DFT results

PdHf7O16 (C2/c, #15)
functional: DFT (r2SCAN)
magnetic moment: 0.00 μB per atom

SnTaS3 (P-1, #2)
functional: r2SCAN+rVV10
volume: 22.2 Å³ per atom

NaCuAl2S4 (Pc, #7)
functional: DFT (r2SCAN)
bulk modulus: 63 GPa

MgV2O4 (I41/amd, #141)
functional: DFT (r2SCAN)
volume: 10.6 Å³ per atom
experiment: MgV2O4 (Fd-3m): volume = 10.66 Å³/atom (diffraction)

TaWCoNiB2 (Pmn21, #31)
functional: DFT (r2SCAN)
density: 13.35 g/cm³
energy above competing phases: 1 meV/atom
cohesive energy: 6.80 eV/atom
states at Fermi level: 0.23 per eV per atom

RhTe (P-3m1, #164)
functional: DFT (PBEsol)
shear modulus: 13 GPa
Young's modulus: 36 GPa

TaPt5(010) slab (Cmmm, #65)
functional: DFT (r2SCAN)
surface energy: 1.68 J/m²

Ir2PbSn3Ge2 (P21, #4)
functional: DFT (r2SCAN)
formation energy: -0.11 eV per atom